Simulation summary

At the PET-OMat-S (machine-learned potential) level, O3PbZr (space group Amm2) shows an atomic volume of 15.0 A^3/atom. In experiments on it, the volume is 14.36 Å³/atom (diffraction).
At the DFT (PBE) level, Nb3Cr2FeB (space group Fd-3m) shows an atomic volume of 14.0 A^3/atom.
According to DFT (PBEsol), hcp Re has an atomic volume of 14.6 A^3/atom. In the lab, it shows a volume of 14.71 Å³/atom (diffraction).
At the DFT-LDA level, Cl3CsTl (space group Fm-3m) shows an atomic volume of 31.8 A^3/atom.
According to PBE+D3(BJ), ordered ReS0.5Se1.5 (space group P3m1) has an atomic volume of 18.4 A^3/atom.
According to DFT (PBE), ordered Hf0.5Zr0.5N (space group P-6m2) (uniaxial strain ε = +1% along [1-100]) has an atomic volume of 12.0 A^3/atom.
According to DFT (PBEsol), HgSeTeZn (space group P3m1) has an atomic volume of 28.3 A^3/atom.
At the LDA+U level, rutile-type F2Zn shows an atomic volume of 11.1 A^3/atom. Experiment gives it a volume of 11.56 Å³/atom (293 K, diffraction).
According to PET-MAD-S 1.6 (machine-learned potential), Ge2O6Sn (space group C2/c) (+0.5% (001) biaxial strain) has an atomic volume of 13.3 A^3/atom.
According to PBE+D3(BJ), WReS4 (space group P-3m1) has an atomic volume of 17.1 A^3/atom.
At the PET-OMAD-S (machine-learned potential) level, MoAl3 (space group I4/mmm) shows an atomic volume of 14.9 A^3/atom. In experiments on MoAl3 (Cm), the volume is 15.11 Å³/atom (diffraction).
At the PET-OMat-S (machine-learned potential) level, PbPd2Sc2 (space group P4/mbm) shows an atomic volume of 19.9 A^3/atom.